* L12 NbRu$_3$ (311) surface, 7.0 Å slab: HSE06 hybrid DFT electronic density of states near the Fermi level (within about 0.2 eV) 0.716 states/eV per atom
* SrLaCu2Sb2 [P-3m1], (11-20) surface, 6.6 Å film: r²SCAN+SOC electronic density of states near the Fermi level (within about 0.2 eV) 0.452 states/eV per atom
* rhombohedral Y$_2$SnC (11$\bar{2}$0) surface [R$\bar{3}$m], 5.4 Å slab: r2SCAN meta-GGA electronic density of states near the Fermi level (within about 0.2 eV) 0.388 states/eV per atom
* tetragonal Sn$_2$HgBi$_2$ (100) surface [P4/mbm], 12.9 Å slab: optB86b-vdW electronic density of states near the Fermi level (within about 0.2 eV) 0.308 states/eV per atom
* trigonal Nb$_2$W$_3$Mo$_4$ (11$\bar{2}$0) surface [P$\bar{3}$m1], 4.5 Å slab: r²SCAN+SOC electronic density of states near the Fermi level (within about 0.2 eV) 0.858 states/eV per atom
* tetragonal V$_5$Pt$_4$Ni (101) surface [P4/mmm], 5.3 Å slab: HSE06 hybrid DFT electronic density of states near the Fermi level (within about 0.2 eV) 0.625 states/eV per atom
* monoclinic TiPd [P2$_1$/m]: r2SCAN meta-GGA electronic density of states near the Fermi level (within about 0.2 eV) 1.000 states/eV per atom, ⟨v$_F$⟩ 3.051 10⁵ m/s
* orthorhombic ordered Hf$_{0.5}$Zr$_{0.375}$Ti$_{0.125}$ (110) surface [Pmn2$_1$], 10.6 Å slab: HSE06 hybrid DFT electronic density of states near the Fermi level (within about 0.2 eV) 0.949 states/eV per atom
* tetragonal Ta$_8$Sn [I4/mmm]: HSE12s electronic density of states near the Fermi level (within about 0.2 eV) 0.816 states/eV per atom
* rhombohedral Sc$_2$SbS [R$\bar{3}$m]: r²SCAN+rVV10+SOC electronic density of states near the Fermi level (within about 0.2 eV) 0.457 states/eV per atom, ⟨v$_F$⟩ 4.818 10⁵ m/s
* tetragonal Ag$_4$Cu (110) surface [P4/nmm], 8.1 Å slab: HSE06 hybrid DFT (remark: doubtful) electronic density of states near the Fermi level (within about 0.2 eV) 0.198 states/eV per atom
* tetragonal diiron boride [I4/mcm]: DFT (PBEsol) electronic density of states near the Fermi level (within about 0.2 eV) 0.840 states/eV per atom, spin polarization near the Fermi level -9.61 %, highest spin magnetic moment among all atomic sites 1.689 Bohr magnetons [experiment: ordered moment = 1.9 μB (tetragonal CuAl2-type, for Fe)]
* Zr$_6$VGa$_2$, slab model of the (10$\bar{1}$0) surface, ~13 Å thick, indexed on the ordered crystal's axes: HSE06 hybrid DFT electronic density of states near the Fermi level (within about 0.2 eV) 0.746 states/eV per atom
* tetragonal VW$_2$ (001) surface [I4/mmm], 18.5 Å slab: DFT (PBEsol) electronic density of states near the Fermi level (within about 0.2 eV) 0.940 states/eV per atom
* Nb2Ir2In [P4/mbm], (100) surface, 11.5 Å film: DFT-LDA electronic density of states near the Fermi level (within about 0.2 eV) 0.832 states/eV per atom
* tetragonal LuAg$_4$ (110) surface [I4/m], 9.4 Å slab: DFT (PBEsol) electronic density of states near the Fermi level (within about 0.2 eV) 0.419 states/eV per atom
* TaNb$_8$, slab model of the (100) surface, ~10 Å thick, outermost Nb replaced by V: DFT (PBEsol) electronic density of states near the Fermi level (within about 0.2 eV) 1.195 states/eV per atom
* tetragonal Mg$_2$Zr$_2$Zn [I4/mmm]: r²SCAN+D3(BJ) electronic density of states near the Fermi level (within about 0.2 eV) 0.630 states/eV per atom
* tetragonal Sc$_5$SnBi$_4$ (001) surface [I4/m], 8.9 Å slab: HSE06 hybrid DFT electronic density of states near the Fermi level (within about 0.2 eV) 0.322 states/eV per atom
* CrB-type HfAl (110) surface [Cmcm], 12.3 Å slab: DFT-LDA electronic density of states near the Fermi level (within about 0.2 eV) 0.938 states/eV per atom
* cubic RhPtGe [F$\bar{4}$3m]: r²SCAN+SOC electronic density of states near the Fermi level (within about 0.2 eV) 0.353 states/eV per atom, ⟨v$_F$⟩ 8.144 10⁵ m/s
* CsCl-type ScPt: DFT (PBEsol) electronic density of states near the Fermi level (within about 0.2 eV) 0.592 states/eV per atom, ⟨v$_F$⟩ 7.601 10⁵ m/s
* hexagonal La$_2$Pd$_2$SiAs [P$\bar{6}$m2]: optPBE-vdW electronic density of states near the Fermi level (within about 0.2 eV) 0.530 states/eV per atom
* tetragonal TaNi$_4$Al$_5$ (110) surface [P4/mmm], 8.0 Å slab: HSE12s (remark: doubtful) electronic density of states near the Fermi level (within about 0.2 eV) 0.424 states/eV per atom